tetragonal NaClO4 (I41/a); r²SCAN; V/N 12.4 A^3/atom [experiment: NaClO4 (Cmcm): volume = 13.58 Å³/atom (diffraction)]
rhombohedral CaHf(BO3)2 (R-3); PBE; magnetization M 0.00 Bohr magnetons per atom
rhombohedral Fe2CrVO6 (R3); r²SCAN; formation energy ΔEcp relative to the most competing phases 11 meV per atom
triclinic CdMo6S8 (P-1); r²SCAN; V/N 19.9 A^3/atom
tetragonal EuLu3Al4 (I4/mmm); PBE; volumetric mass density 7.18 g/cm³; formation energy ΔEcp relative to the most competing phases 33 meV per atom; E_coh 3.87 eV per atom; Fermi-level density of states 0.56 per eV per atom
trigonal Lu7P3S6 (P-31m), no spin; r²SCAN; volumetric mass density 6.84 g/cm³; E_coh 5.75 eV per atom
tetragonal NaMn2N2 (I4/mmm); r²SCAN; magnetization M 0.00 Bohr magnetons per atom
orthorhombic CaPdSn2 (Cmcm); r²SCAN; computed bandgap energy 0.00 eV
tetragonal Hf3Pd2 (I4/mmm), no spin; r²SCAN; V/N 18.9 A^3/atom
tetragonal Nb5Ni4P4 (I4/m); r²SCAN; magnetization M 0.00 Bohr magnetons per atom
NiTaTe (P21/m); PBE; V/N 21.2 A^3/atom
tetragonal RaBaZr2O6 (P4/mmm); HSE06; computed bandgap energy 4.69 eV
rhombohedral LaO (R-3m); PBE; V/N 24.9 A^3/atom
tetragonal LaInTe2 (I41md); HSE06; computed direct gap Eg^dir 0.73 eV; volumetric mass density 6.77 g/cm³; formation energy ΔEcp relative to the most competing phases -13 meV per atom
CsRuO3 (Pmmn); r²SCAN; ΔHf -1.40 eV per atom
rhombohedral K4BaP2 (R-3m); HSE06; computed direct gap Eg^dir 1.51 eV
cubic KCoF3 (Pm-3m); r2SCAN+U; max. AM spin splitting 0.06 eV; average altermagnetic (AM) splitting of opposite-spin bands 0.010 eV; energy of the lowest non-altermagnetic order relative to the lowest altermagnetic order 14.1 meV per magnetic atom
trigonal Ti3Co2Ni4Sn3 (P-3m1); r²SCAN; V/N 14.0 A^3/atom
NaPd4P2 (P42/mnm); PBEsol; ΔHf -0.55 eV per atom
tetragonal Cs2IrCl6 (I4/mmm); r²SCAN; V/N 30.6 A^3/atom
trigonal CoThI6 (P-31c); r2SCAN+U; ΔHf -0.98 eV per atom
monoclinic AgBi2S3Cl (P21/m); HSE06; computed direct gap Eg^dir 1.95 eV
TlCuS (Pnma); r²SCAN; magnetization M 0.00 Bohr magnetons per atom
tetragonal CrRu2O6 (P42/mnm); r2SCAN+U; magnetization M 0.00 Bohr magnetons per atom
Fe2V4O13 (P21/c); r2SCAN+U; magnetization M 0.00 Bohr magnetons per atom
cubic K2WTcO6 (Fm-3m); r2SCAN+rVV10; ΔHf -2.20 eV per atom
monoclinic LuCu5S4 (P2/m), no spin; PBE; volumetric mass density 6.09 g/cm³; E_coh 3.99 eV per atom [experiment: LuCu5S4 (hexagonal Cu5RTe4 type): density = 5.6 g/cm³ (X-ray density)]
K2Te (Fm-3m); r2SCAN+rVV10; V/N 44.6 A^3/atom [experiment: volume = 46.50 Å³/atom (diffraction)]
tetragonal VMnNi6 (P4/mmm); r2SCAN+rVV10; volumetric mass density 8.72 g/cm³; E_coh 4.93 eV per atom; Fermi-level density of states 0.671 per eV per atom
monoclinic Zr2Ir2Si (C2/m); PBE; V/N 17.6 A^3/atom
monoclinic BHS2 (P21/c), no spin; r2SCAN+rVV10; volumetric mass density 1.77 g/cm³; E_coh 4.06 eV per atom
orthorhombic AgBiSBr2 (Cmcm); HSE06; computed bandgap energy 1.35 eV